[DFT-r2SCAN] alpha-Nb2C (Pnma, no. 62): formation energy = -0.64 eV per atom [experimental value: Nb2C (phase not stated): formation enthalpy = -0.6737 eV/atom (298 K)]
[WC] Rh2O3 (R-3c), neutral O vacancy, 40-atom cell, Rh-rich (remark: doubtful: it includes the strain energy of another functional's geometry): formation energy = 1.84 eV
[DFT-PBEsol] orthorhombic Pb3S2Se (Immm, no. 71), neutral vacancy on the S sublattice, 30-atom supercell: mean outward shift of the defect site's first shell of neighbours = -0.033 Å, largest shift of a host atom = 0.095 Å
[DFT-PBE] L12 CuNi3(111) surface, 8.1 Å thin film (remark: doubtful): net magnetic moment = 0.38 μB per atom
[DFT-r2SCAN] half-Heusler YNiBi, neutral interstitial B, 24-atom supercell (remark: doubtful: the moment doesn't fit the electron count, so bands are partly filled on this k-mesh): net spin moment of the cell = 0.536 μB, largest spin moment on one atom = 0.128 μB
[DFT-PBEsol] orthorhombic CoFe(100) surface (Cmmm, no. 65), 7.0 Å thin film (remark: doubtful): spin polarisation near the Fermi level = -80.34 %
[HSE06@PBE] 2H-SiC (P63mc), (10-10) surface, 10.7 Å film, hydrogen-capped: computed band gap = 3.72 eV [experimental value: bulk SiC (2H, P63mc): band gap = 3.33 eV]
[PBE+D3(BJ)] monoclinic Ga3AlAs4(010) surface (Cm, no. 8), 6.1 Å thin film: ionization potential = 5.01 eV
[DFT (LDA)] 2H-MoS2 (P63/mmc), P substituting for S, under +1.5% of biaxial strain in the (0001) plane, 1 in 16 (remark: doubtful: it includes the strain energy of another functional's geometry): substitution energy = 1.79 eV
[DFT-r2SCAN] orthorhombic Ti2SO(010) surface (Imm2, no. 44), 6.1 Å thin film (remark: doubtful: it includes the strain energy of another functional's geometry): surface energy = 1.66 J/m²
[DFT-PBEsol] orthorhombic InVO4 (Cmcm, no. 63): lattice constant a = 5.735 Å, lattice constant b = 8.551 Å, lattice constant c = 6.650 Å, density = 4.679 g/cm³, mean distance to the nearest neighbour = 1.776 Å, mean distance from V to its 4 nearest neighbours = 1.716 Å [experimental value: a = 5.758, b = 8.53, c = 6.587 Å (powder X-ray diffraction, on the paper's own axes); InVO4 (phase not stated): density = 4.61 g/cm³ (crystalline phase)]
[PBE+D3(BJ)] BiSb3Te6 (P1), I substituting for Te (site 3 of 6), 1 in 18: substitution energy = -0.15 eV
[DFT-PBE] Li2TaNbO6 (R3), neutral Li-on-Nb antisite, 40-atom cell: computed widest gap near the Fermi level = 2.610 eV, computed gap between filled and empty levels = 0.000 eV
[PBE+D3(BJ)] α-Bi2Se3, Cl substitutional on Se (3-fold site), -1% equibiaxial strain parallel to (0001), Cl doping level 4.76%: lattice constant a = 4.104 Å, lattice constant c = 28.77 Å, mean distance from the doped site to its 3 nearest neighbours = 2.928 Å, change in volume per atom = 0.524 %
[DFT-PBE] hexagonal Ge3Si3N8 (P-6, no. 174), neutral N on the Si site, 28-atom cell, chemical potentials of the pure elements: formation energy = 9.79 eV
[DFT-PBEsol] trigonal ZnSiN2(11-20) surface (P3m1, no. 156), 6.1 Å thin film: ionization potential = 5.44 eV
[optB88-vdW] fcc Ru(111) surface, 6.5 Å thin film (remark: doubtful: it includes the strain energy of another functional's geometry): surface energy = 2.50 J/m²
[DFT-PBEsol] tetragonal VAl(110) surface (P4/mmm, no. 123), 3.8 Å thin film: computed band gap = 0.00 eV
[DFT-PBEsol] Ni3Fe (I4/mmm): density of states within about 0.4 eV of the Fermi level = 0.979 states/eV per atom, spin polarisation near the Fermi level = -53.59 %, largest spin moment on one atom = 2.754 μB [experimental value: Ni3Fe (phase not stated): ordered moment = 2.97 μB (for Fe, ordered alloy, order about 0.9 assumed, neutron diffraction)]
[DFT-PBE] Y2CSe, (11-20) surface slab, approximately 7 Å thick, indexed in the unit cell of the ordered structure: ionization potential = 3.31 eV
[DFT (LDA)] trigonal Mg4GeSnO8 (P3m1, no. 156), Ag substitutional on Mg (site 2 of 2), 1/8 substitution: net spin moment of the cell = 1 μB, largest spin moment on one atom = 0.469 μB
[DFT-PBEsol] Bi3SbSe3Te3, neutral Te vacancy (next to 5 Bi and 1 Sb) in a sheet, 20-atom cell, from the pure elements: formation energy = 1.74 eV
[PBE+D3(BJ)] monoclinic Bi2Sb2SeTe5 (P2/m, no. 10): mean distance from Sb to its 6 nearest neighbours = 3.034 Å
[revPBE] Zr2CS MAX phase(11-20) surface (P6_3/mmc, no. 194), 8.5 Å thin film: work function = 2.77 eV
[DFT-PBE] CaMg (R-3m), (11-20) surface, 3.7 Å film: surface energy = 0.52 J/m²
[DFT-PBE] cubic GaN, O substitutional on N, 1/16 substitution: computed widest gap near the Fermi level = 1.295 eV, computed gap between filled and empty levels = 0.000 eV [experimental value: undoped GaN (cubic, F-43m): band gap = 3.3 eV]
[HSE06@PBE] PbSnS2 (Amm2), sheet, 3 layers (remark: doubtful): ionization potential = 3.29 eV
[DFT-PBE] ScGaN2 (Pmc21), (010) surface, 11.8 Å film: electron affinity = 2.16 eV
[DFT (LDA)] rhombohedral Li2ReCl6 (R-3, no. 148), freestanding sheet, 1 layer thick: largest spin moment on one atom = 2.205 μB
[DFT-PBE] beta-NbNO(001) surface, 5.1 Å thin film: computed band gap = 1.69 eV [experimental value: NbNO (P21/c): band gap = 2.1 eV (film)]
[DFT-HSE06] trigonal WMoS2Te2 (P3m1, no. 156), neutral W on the Mo site, 24-atom supercell: computed widest gap near the Fermi level = 0.884 eV, computed gap between filled and empty levels = 0.884 eV
[r²SCAN+D4] tetragonal MgZnF4 (I4_1md, no. 109): static dielectric constant = 6.2